ZnAlSbTe (R3m) was studied in r2SCAN+rVV10, where its enthalpy of formation equals -0.37 eV atom⁻¹. CdAsP (I2₁2₁2₁) was studied in r2SCAN, where its enthalpy of formation equals -0.15 eV atom⁻¹. Within r2SCAN+U, MnO₂ (I4/m) is found to have an enthalpy of formation of -1.83 eV atom⁻¹. As measured, MnO2 (phase not stated) has a formation enthalpy of -125 kcal/mol (from heat of decomposition to elements). Mg₄In₂Ga₅ (P2/m) was studied in r2SCAN, where its enthalpy of formation equals -0.09 eV atom⁻¹. Ba10Gd2Y3Cu15O35 (P2/m) was studied in r2SCAN, where its enthalpy of formation equals -2.05 eV atom⁻¹. Within r2SCAN+U, BaMgCrF7 (P21/c) is found to have an enthalpy of formation of -3.68 eV atom⁻¹. Rb₂KAlO₃ (Cmme) was studied in r2SCAN, where its enthalpy of formation equals -2.11 eV atom⁻¹. Within r2SCAN+U+rVV10, SrTe₂ (Pa-3) is found to have an enthalpy of formation of -1.24 eV atom⁻¹. Within r2SCAN, NaInW₂O₈ (P2/c) is found to have an enthalpy of formation of -2.26 eV atom⁻¹. Ti4TaC4 (I4/m) was studied in r2SCAN, where its enthalpy of formation equals -0.90 eV atom⁻¹. Within r2SCAN+rVV10, Sr₃SnS₄ (Cmmm) is found to have an enthalpy of formation of -1.95 eV atom⁻¹. CsVN₂ (Fd-3m) was studied in r2SCAN, where its enthalpy of formation equals -0.96 eV atom⁻¹. Within r2SCAN+rVV10, Cd₄OS₃ (Pmn2₁) is found to have an enthalpy of formation of -0.87 eV atom⁻¹. Within r2SCAN, cubic perovskite LiBaH₃ is found to have an enthalpy of formation of -0.63 eV atom⁻¹. Within r2SCAN, LiCu2O2 (Pnma) is found to have an enthalpy of formation of -1.10 eV atom⁻¹. Experiment gives it a formation enthalpy of -555.8 kJ/mol, or -1.152 eV/atom (powder, 298 K, HCl solution calorimetry at room temperature). ScO (Pmmn) was studied in r2SCAN, where its enthalpy of formation equals -3.14 eV atom⁻¹. NaH₅P₂O₆ (Cc) was studied in r2SCAN, where its enthalpy of formation equals -1.56 eV atom⁻¹. Na₃YBr₆ (P2₁/c) was studied in r2SCAN, where its enthalpy of formation equals -1.94 eV atom⁻¹. Within r2SCAN, Zr₄Co₂In₅ (P2/m) is found to have an enthalpy of formation of -0.40 eV atom⁻¹. CdO (Fm-3m) was studied in HSE06, where its enthalpy of formation equals -1.03 eV atom⁻¹. When it is measured, the formation enthalpy is -256.1 kJ/mol (298 K). A15 Mo₃Os (Pm-3n) was studied in OFR2, where its enthalpy of formation equals 0.01 eV atom⁻¹. Within r2SCAN, LiAg5Au4 (P-1) is found to have an enthalpy of formation of -0.15 eV atom⁻¹. Within r2SCAN, Sn₃Ge (P-4m2) is found to have an enthalpy of formation of 0.04 eV atom⁻¹. KBiP₂S₆ (P2₁) was studied in r2SCAN+rVV10, where its enthalpy of formation equals -0.64 eV atom⁻¹. Within r2SCAN, SbP₃O₉ (Cc) is found to have an enthalpy of formation of -2.10 eV atom⁻¹. Fe₃Pd₁₃ (P4/mmm) was studied in r2SCAN, where its enthalpy of formation equals -0.13 eV atom⁻¹. Within r2SCAN, Ba₃CrSe₅ (P6₃/mcm) is found to have an enthalpy of formation of -1.78 eV atom⁻¹. RuRh (P-6m2) was studied in r2SCAN, where its enthalpy of formation equals 0.03 eV atom⁻¹. Within HSE06, TiSn₂O₄ (P4₂/mbc) is found to have an enthalpy of formation of -2.06 eV atom⁻¹. Ti3Zn2Ga (Cmmm) was studied in r2SCAN+rVV10, where its enthalpy of formation equals -0.38 eV atom⁻¹. Within HSE06, V₈O (P4₂/mnm) is found to have an enthalpy of formation of -0.57 eV atom⁻¹. Within PBEsol, Y2AuS (Cmcm) is found to have an enthalpy of formation of -1.51 eV atom⁻¹.